Within r2SCAN+D3(BJ), C12H4Cl4S4 (P2_1/c, monoclinic) (under 2 GPa) (remark: doubtful) is found to have a hole effective mass (harmonic mean over directions) of 4.569 m_e. the Nb-Ru compound Nb7Ru (I4/mmm, tetragonal) was studied in DFT (r2SCAN), where its bulk elastic modulus equals 194 GPa. Within DFT-PBEsol, InYAl2N4 (indium yttrium aluminum nitride) (P3m1, trigonal) ((0001)-plane biaxial strain: +3%, cell clamped out of plane) is found to have a calculated band gap of 1.16 eV. Within hybrid DFT (HSE06), ZrSeTe (I212121) (-0.5% uniaxial strain along [010]) is found to have an average volume per atom of 38.7 A^3/atom. Within HSE06+D3(BJ), C4H6O4 (P2_1/c, monoclinic) is found to have an average volume per atom of 9.7 A^3/atom. Experiment gives C4H6O4 (P21/c) a volume of 8.82 Å³/atom (260 K, diffraction). Within DFT-PBEsol, F4Gd3Te2 (I4/mmm, tetragonal) is found to have a D_calc of 7.816 g/cm³, a mean nearest-neighbor separation of 2.604 Å, a lattice parameter along the a axis of 4.057 Å, a cell length c of 20.73 Å and a ⟨dNN⟩ (Te site, 9-fold coordination) of 3.264 Å. AgAu3Bi4O8 (silver gold bismuth oxide) (R-3m, rhombohedral) was studied in DFT (r2SCAN), where its hole effective mass (harmonic mean over directions) equals 1.065 m_e. AsS2 (C2/m, monoclinic) (ε = +2% along [010], all other strain components zero) was studied in HSE06+D3, where its effective mass of electrons equals 0.55 m_e. ordered TaW0.8Mo0.2 (P4/mmm, tetragonal) was studied in EAM (force field), where its c44 equals 115.3 GPa, its Hill-averaged Poisson ratio equals 0.316, its aggregate compressional wave velocity VP equals 4.639 km s⁻¹, its transverse elastic wave velocity in the polycrystal equals 2.407 km s⁻¹ and its elastic Debye temperature θD equals 313.5 K. Bi4SSeTe4 (C2/m, monoclinic) (C2/m chemical order, 100% hetero-pairs) was studied in r2SCAN+D3(BJ), where its hole effective mass (harmonic mean over directions) equals 0.219 m_e and its energy relative to the Pm ordering equals 0.133 meV atom⁻¹. Within rVV10, C12H4F4Cl2O2 (P-1, triclinic) (under 1 GPa) (remark: without LO-TO splitting) is found to have a top zone-centre optical mode of 3134 1/cm. Pb2SnHg2Se5 (lead tin mercury selenide) (I4mm, tetragonal) was studied in DFT (r2SCAN), where its density of states within about 0.2 eV of the Fermi energy equals 0.210 states/eV per atom.